{"compound": "ordered GaTe0.5S0.5", "space_group": "No. 69", "system": "4.5 GPa", "method": "SCAN", "calculated band gap [eV]": 0.00}
{"compound": "TiMo", "space_group": "Cmmm", "method": "LDA", "remark": "doubtful: it includes the strain energy of another functional's geometry", "formation enthalpy [eV per atom]": -0.09}
{"compound": "Al2MnNi", "space_group": "No. 123", "method": "PBE", "atomic volume [Å³ per atom]": 12.6}
{"compound": "gaspéite (CNiO3)", "system": "+1% biaxial strain parallel to (0001)", "method": "mBJ", "net magnetization [μB/atom]": 0.00}
{"compound": "In9KNi2", "space_group": "No. 191", "system": "-2% biaxial strain parallel to (11-20)", "method": "PBEsol", "atomic volume [Å³ per atom]": 23.0, "experiment": "unstrained In9KNi2 (P6/mmm): volume 23.64 Å³/atom (293 K, diffraction)"}
{"compound": "B2CoFe2Mn", "space_group": "No. 8", "system": "(001)-plane biaxial strain: +1.6%, cell clamped out of plane", "method": "PBE", "N(E) within ~0.2 eV of EF [states/eV per atom]": 0.804, "spin polarization around the Fermi energy [%]": -16.85, "maximum atom-resolved spin moment [μB]": 2.020, "ΔE vs. the undeformed cell [meV/atom]": 8.157, "average in-plane stress (σxx + σyy)/2 (tensile > 0) [GPa]": 8.633}
{"compound": "ordered ZrSe0.5Te1.5", "space_group": "No. 164", "system": "P-3m1-ordered, unlike-pair fraction 5%", "method": "LDA", "remark": "doubtful: it includes the strain energy of another functional's geometry", "formation enthalpy [eV per atom]": -0.92}
{"compound": "ordered HfS0.5Se1.5", "system": "two-dimensional (2D) nanosheet, biaxially strained in plane by +1.5%", "method": "PBE", "electron affinity χ [eV]": 4.99}